crystal & space group & case & functional & result & expt. \\
\hline
barium metaplumbate & Imma, #74 & started as C2/m & PW91 & theoretical smallest direct gap 0.268 eV & - \\
rock-salt YS & Fm-3m & - & DFT-LDA & volume 20 Å³/atom & volume 20.65 Å³/atom (diffraction) \\